Computed values

At the the study of adsorption in the RPA (on RPBE's orbitals and structures) level, the (111) surface of L12 TiPt3 [Pm-3m] (sites: 2) shows an E_top − E_other for CO (RPA, most favorable other site) of -0.03 eV.
According to r2SCAN, the (001) facet of NiP (nickel monophosphide) [Pbca] (slab: large) has a H adsorption energy (r2SCAN) of -0.29 eV, a S adsorption energy (r2SCAN) of -0.23 eV and a r2SCAN-calculated ΔΔE_ads(H − S) of -0.06 eV.
At the r2SCAN level, BaTh₄(AsO₄)₆ [C2] shows a ΔE_f of -2.50 eV per atom.
At the r2SCAN level, a (100)-oriented C15 YCo₂ surface shows a surface energy per unit area of 1.55 J/m^2.
According to r2SCAN, AgSbTeO6 [P-31c] has a crystallographic density D_x of 6.06 g/cm3, an energy relative to the most stable decomposition products of -23 meV per atom and an E_coh of 3.82 eV per atom.
According to r2SCAN, a (010)-oriented ZnMoSi₂N₄Cl₂ surface [Pc] has an ionisation energy of 5.44 eV.
At the r2SCAN level, SiTeS [P2₁/c] shows a high-frequency dielectric constant ε_∞ (r2SCAN) of 5.71.
According to r2SCAN, MnPd₈Cu₂ [C2/m] has a bulk modulus B of 172 GPa.
At the r2SCAN+rVV10 level, a (010)-oriented MnTaN₂ surface [Cmcm] shows a surface energy per unit area of 2.31 J/m^2.
At the the study of a defect in DD-RSH-CAM (with r2SCAN+rVV10's lattice and size correction) level, a v(Br) center in SrBr₂ (strontium bromide) [P3̄m1] shows an anion-vacancy donor transition level below E_C calculated with DD-RSH-CAM of 2.13 eV, an E_A − E_VBM of the defect (DD-RSH-CAM) of 6.60 eV and a DD-RSH-CAM depth of the defect's deepest level from the nearer band edge of 2.13 eV.
At the r2SCAN+rVV10 level, a (31̄2̄4)-oriented SnGe₆ surface [R3̄] shows a surface energy per unit area of 1.20 J/m^2.
Experiment gives Sb2SeS2 (alloy, Pnma) a band gap of 1.42 eV (film, optical transmission). According to HSE06, Sb₂SeS₂ [Pnma] has a calculated minimum direct band gap of 0.87 eV and a calculated E_g (with SOC) of 0.70 eV.
According to BEEF-vdW, on RPBE's structures, a (0001)-oriented CuTi₄Te₈ surface [P3m1] (slab: large) (remark: relaxed again to a c axis 11% longer than its try's) has a ΔE_ads of Cl* (DFT, BEEF-vdW) of 0.01 eV.
According to HSE06, TlOCN [Ima2] has a calculated energy band gap of 3.41 eV.
At the r2SCAN level, a (221)-oriented L1₂-ordered Pd₃Ag surface shows a surface energy per unit area of 1.54 J/m^2.
According to r2SCAN+rVV10, NaIrS₂ [R3̄m] has a ΔE_f of -0.84 eV per atom.
At the r2SCAN level, Li2NiZnSb2 [I-42d] shows a bulk modulus B of 63 GPa.
In experiments on As2O3 (amorphous), the density is 3.7 g/cm³ (vitreous). In experiments on As2O3 (phase not stated), the cohesive energy is 4.16 eV per atom (heats of formation). At the r2SCAN+rVV10 level, As₂O₃ (arsenic(III) oxide) [P2₁] shows a crystallographic density D_x of 4.12 g/cm3, an energy relative to the most stable decomposition products of 11 meV per atom and an E_coh of 4.22 eV per atom.
According to r2SCAN, a neutral O vacancy in Li4HfTiO6 [C2/c] (O-rich) has a defect formation energy of 6.59 eV.
At the r2SCAN level, a (107)-oriented ScNb₂Tc₂ surface [I4/mmm] shows a work function of 4.13 eV.
At the r2SCAN+rVV10, against HSE06's band edges level, interstitial H in GaSiAsS [R3m] shows a position of the defect's donor level below E_CBM of 0.88 eV, an acceptor level above the VBM of 0.82 eV, a distance of the deepest charge transition level from the closer band edge of 0.82 eV and a defect formation energy of interstitial hydrogen in the +1 charge state for E_F at the top of the valence band of 0.87 eV.
As measured, InAlCl4 (Pnma) has a volume of 29.78 Å³/atom (298 K, diffraction). At the r2SCAN level, InAlCl₄ [Pnma] shows an average volume per atom of 29.8 A^3/atom.
According to r2SCAN+rVV10, Nb₃S₄ [Pnnm] has a ΔE_f of -1.28 eV per atom.
According to r2SCAN, a Heᵢ center in Y₄Pt₂N [P4/mmm] (remark: in a cell of 14 atoms) has a binding energy E_b of one inserted He atom of -1.45 eV and a ΔV on adding one He atom of 5.4 Å3.